hexagonal close-packed palladium by GGA-PBEsol => lowest ω_opt(Γ) (< 0 if imaginary) 72.53 1/cm
D022 tantalum trialuminide, -1% [110] uniaxial strain by EAM (force field) => lowest ω_opt(Γ) (< 0 if imaginary) 108.1 1/cm
fluorite-type barium chloride by GGA-PBE => lowest ω_opt(Γ) (< 0 if imaginary) 116.1 1/cm, ⟨ε∞⟩ 2.880
rutile SnO2 in P42/mnm, -0.8% biaxial strain in the (001) plane by GGA-PBEsol => lowest ω_opt(Γ) (< 0 if imaginary) 94.73 1/cm
PtS2 (platinum disulfide), free-standing 2D crystal, strained +4.8% along both in-plane axes by rSCAN => lowest ω_opt(Γ) (< 0 if imaginary) 273.2 1/cm
CuPt-ordered In0.5Ga0.5Sb in R3m by GGA-PBEsol => lowest ω_opt(Γ) (< 0 if imaginary) 33.85 1/cm
BN (boron nitride), free-standing 2D crystal by GGA-PBEsol => lowest ω_opt(Γ) (< 0 if imaginary) 799.5 1/cm
BiPb2TaO6 in Fm-3m by SevenNet-l3i5 (machine-learned potential) => lowest ω_opt(Γ) (< 0 if imaginary) -203.5 1/cm
fluorite calcium fluoride by GGA-PBEsol => lowest ω_opt(Γ) (< 0 if imaginary) 251.0 1/cm, ⟨ε∞⟩ 2.318, orientationally averaged refractive index in the long-wavelength limit 1.522, linear birefringence (e-ray index minus o-ray index) 0.000 [measured: electronic permittivity 2.04, refractive index 1.434 (at 589 nm); CaF2 (Fm-3m): size of the birefringence 0.0025 (evaporated film, from columnar microstructure, optic axis normal to film)]
GeBi2Te4, free-standing 2D crystal by PET-OMAD-S (machine-learned potential) => lowest ω_opt(Γ) (< 0 if imaginary) 29.66 1/cm
C, sheet by r²SCAN => lowest ω_opt(Γ) (< 0 if imaginary) 888.8 1/cm
TiSiO4 (titanium orthosilicate) in Cmmm, +2.4% [100] uniaxial strain by GGA-PBE => lowest ω_opt(Γ) (< 0 if imaginary) -134.8 1/cm